We ran AM05 on the (100) surface plane of orthorhombic Zn4HgSe4Te (space group Imm2, No. 44) (film 4.2 angstroms in thickness) and found that its ionisation energy is 5.5 eV.

We ran MACE-MPA-0 (machine-learned potential) on rhombohedral ordered Ga0.2Al0.8N (space group R3m, No. 160) and found that its elastic stiffness c44 is 97.31 GPa, its Hill-averaged Poisson ratio is 0.257 and its hardness (Vickers, empirical estimate) is 16.88 GPa.

When orthorhombic NiLaSi2 (space group Cmcm, No. 63) is calculated with PBEsol, the near-Fermi-level density of states (DOS, window half-width ≈ 0.2 eV) is 0.432 states/eV per atom.

We ran PBE on neutral Ge_i in monoclinic BeGeAsP (space group Pm, No. 6) (32-atom supercell, elemental reference states) and found that its E_f is 2.9 eV.

We ran PBEsol on tetragonal Cu2BaSe2 (space group I4/mmm, No. 139) and found that its calculated largest gap near E_F is 0.246 eV and its calculated energy separation between the highest filled and lowest empty states is 0.246 eV. Experimentally, Cu2BaSe2 (Pnma) has a band gap of 1.63 eV (diffuse reflectance).

When La3AgAu3Sn4 (space group Cm) is calculated with PBEsol, the volume is 24 Å³ per atom.

We ran HSE06 on the (110) surface plane of zinc-blende aluminium phosphide (film 15.6 angstroms in thickness) and found that its conduction band minimum below the vacuum level is 4.3 eV.

We ran r2SCAN+rVV10 on the (100) surface plane of orthorhombic PtCoGeSi (space group Pmn2_1, No. 31) (film 8.7 angstroms in thickness) and found that its work function φ is 4.9 eV.

We ran GFN1-xTB (tight binding) on NbMoS4 (space group Pmma) and found that its near-Fermi-level density of states (DOS, window half-width ≈ 0.4 eV) is 0.578 states/eV per atom.

When the (001) surface plane of osbornite (titanium mononitride) (film 14.9 angstroms in thickness) is calculated with PBE, the near-Fermi-level density of states (DOS, window half-width ≈ 0.2 eV) is 0.467 states/eV per atom.

When Sn_Mg in orthorhombic Al3Mg (space group Cmmm, No. 65) (sublattice concentration 1/8) is calculated with PBEsol (remark: doubtful), the near-Fermi-level density of states (DOS, window half-width ≈ 0.4 eV) is 0.363 states/eV per atom.

We ran r2SCAN on the (001) surface plane of orthorhombic Li2HOI (space group Pnma, No. 62) (film 13.2 angstroms in thickness) and found that its ionisation energy is 6.1 eV.

When GaAl2Sb3 (space group Imm2) is calculated with PBE, the cell parameter a is 4.408 Å, the b lattice parameter is 13.21 Å, the c is 6.219 Å, the ρ_calc is 4.484 g cm⁻³, the mean NN distance is 2.694 Å and the min. internuclear distance is 2.692 Å.

When the (110) surface of HfZrNbN3 (space group I4mm) (8.9 Å film) is calculated with PW91, the near-Fermi-level density of states (DOS, window half-width ≈ 0.2 eV) is 0.348 states/eV per atom.

We ran LDA on the (10-10) surface plane of trigonal Cu2AgNi (space group P-3m1, No. 164) (film 9.2 angstroms in thickness) and found that its near-Fermi-level density of states (DOS, window half-width ≈ 0.2 eV) is 0.646 states/eV per atom.

When rock-salt silver(I) chloride (space group Fm-3m, No. 225) is calculated with PBE+D3 (remark: doubtful: it includes the strain energy of another functional's geometry), the formation energy per atom is -0.5 eV/atom. When AgCl (Fm-3m) is measured, the formation enthalpy is -127 kJ/mol (cubic, 298 K).

We ran rigid-ion Morse (force field) on the (100) surface plane of tetragonal Zr2SrBaO6 (space group I-42m, No. 121) (film 8.7 angstroms in thickness) and found that its γ_surf is 2.0 J m⁻².

When Cs3KP2O6F2 (space group Pmn21) is calculated with r2SCAN, the calculated bandgap energy is 5.4 eV.

We ran SCAN on the (001) surface plane of orthorhombic cesium monosilicide (space group Cmcm, No. 63) (film 11.7 angstroms in thickness) (remark: doubtful: it includes the strain energy of another functional's geometry) and found that its γ_surf is 0.3 J m⁻².

We ran LDA on a sheet of WMoO6 (space group Pmc21) (2 layers) (remark: doubtful: it includes the strain energy of another functional's geometry) and found that its cleavage energy is 0.3 J m⁻².

When the (100) surface of BaZrGe2 (space group Pmn21) (7.8 Å film) is calculated with LDA, the mean NN distance is 2.745 Å, the separation of the film's two opposite outermost atomic planes is 6.974 Å and the min. internuclear distance is 2.505 Å.

When the (0001) surface of SnO2 (space group P3221) (6.4 Å film) is calculated with optB88-vdW (remark: doubtful: this method may have relaxed the cell to another structure than the given one), the calculated bandgap energy is 0.9 eV. Experiment gives bulk SnO2 (rutile, P42/mnm) a band gap of 3.7 eV (0 K).

We ran PBEsol on the (11-20) surface plane of rhombohedral ordered Mg0.75Zn0.25O (space group R-3m, No. 166) (film 7.5 angstroms in thickness) and found that its γ_surf is 2.1 J m⁻².

We ran HSE03 on the (11-20) surface plane of trigonal Al3PAs2 (space group P3m1, No. 156) (film 7.9 angstroms in thickness) and found that its calculated bandgap energy is 1.7 eV.

When an isolated sheet of ordered Si0.5Ge0.5C is calculated with revTPSS, the conduction band minimum below the vacuum level is 2.5 eV.

We ran r2SCAN on the (10-10) surface plane of trigonal CrMoC2 (space group P-3m1, No. 164) (film 9.7 angstroms in thickness) (remark: doubtful) and found that its near-Fermi-level density of states (DOS, window half-width ≈ 0.2 eV) is 0.507 states/eV per atom.

We ran HSE06@PBE on the (110) surface plane of zinc-blende aluminium arsenide (film 22.3 angstroms in thickness) and found that its calculated bandgap energy is 1.6 eV. As measured, bulk AlAs (cubic, F-43m) has a band gap of 2.16 eV (indirect).

When hexagonal Ti12BCSi4 (space group P-62m, No. 189) is calculated with LDA (remark: doubtful: it includes the strain energy of another functional's geometry), the mixing enthalpy with respect to P-62m Ti6BSi2 and P-62m Ti6CSi2 is -3.324 meV atom⁻¹.

When the (010) surface plane of orthorhombic MoW2 (space group Fmmm, No. 69) (film 6.7 angstroms in thickness) is calculated with PBEsol, the mean NN distance is 2.663 Å, the separation of the film's two opposite outermost atomic planes is 4.300 Å and the min. internuclear distance is 2.661 Å.

When neutral V_Pd in vacancy-ordered double perovskite PdCs2I6 (36-atom supercell, elemental reference states) is calculated with PET-OMat-S+D3(BJ) (machine-learned potential), the E_f is 3.0 eV.

We ran MACE-MPA-0+D3(BJ) (machine-learned potential) on wurtzite GaSb (space group P63mc) and found that its volume is 29 Å³ per atom.

When the (101) surface of Hf2Ga (space group I4/mcm) (10.4 Å film) is calculated with PET-OMat-S (machine-learned potential), the γ_surf is 1.8 J m⁻².